Simulation summary

With LDA, we obtain for O substituting for Cl in CuCl (Pa-3) (1 in 16) a cell parameter a of 6.291 Å, an average distance from the dopant site to its 4 nearest neighbors of 1.915 Å and a lattice volume change on a per-atom basis of -2.411 %.
With PBE+D3(BJ), we obtain for Zn substituting for In (site 3 of 4) in In2SeS (P3m1) (1 in 16) a cell parameter a of 3.963 Å, a c-axis lattice parameter of 15.99 Å, an average distance from the dopant site to its 4 nearest neighbors of 2.512 Å and a lattice volume change on a per-atom basis of -1.935 %.
Calculations on nitrogen substituting for carbon (N<sub>C</sub>) in GaCr<sub>2</sub>C MAX phase (x_N = 12.5%) with r2SCAN yield a cell parameter a of 2.855 Å, a c-axis lattice parameter of 12.40 Å, an average distance from the dopant site to its 6 nearest neighbors of 1.946 Å and a lattice volume change on a per-atom basis of 0.066 %.
With PBE, we obtain for InGa2AlO6 (Cm) a cell parameter a of 12.71 Å, a unit-cell parameter b of 3.147 Å and a c-axis lattice parameter of 5.939 Å.
With PBEsol, we obtain for B11 AgTi (P4/nmm) a cell parameter a of 2.872 Å, a c-axis lattice parameter of 8.040 Å, a ρ<sub>calc</sub> of 7.800 g/cc, a nearest-neighbor distance averaged over all atoms of 2.819 Å and a shortest interatomic distance of 2.766 Å. Measurements on it find a = 4.11 Å (tP4).
With PBE, we obtain for NiRb<sub>2</sub>O<sub>2</sub> (I4/mmm) a cell parameter a of 4.247 Å, a c-axis lattice parameter of 13.16 Å, a ρ<sub>calc</sub> of 3.660 g/cc, a nearest-neighbor distance averaged over all atoms of 2.181 Å and an average nearest-neighbor distance around Rb (CN = 5) of 2.994 Å. Measurements on it find a = 4.166, c = 13.146 Å (diffraction).
With PBEsol, we obtain for CuZrSi<sub>2</sub> (P4/nmm) a cell parameter a of 3.677 Å, a c-axis lattice parameter of 8.938 Å, a ρ<sub>calc</sub> of 5.796 g/cc, a nearest-neighbor distance averaged over all atoms of 2.528 Å and a shortest interatomic distance of 2.390 Å.
Calculations on oxygen substituting for nitrogen (O<sub>N</sub>) in Hf<sub>4</sub>C<sub>3</sub>N (P4/mmm) (doped at 1 in 4, biaxially strained by +1.6% in the (001) plane) with PBE yield a cell parameter a of 4.693 Å, a c-axis lattice parameter of 4.592 Å, an average distance from the dopant site to its 6 nearest neighbors of 2.392 Å and a lattice volume change on a per-atom basis of 0.061 %.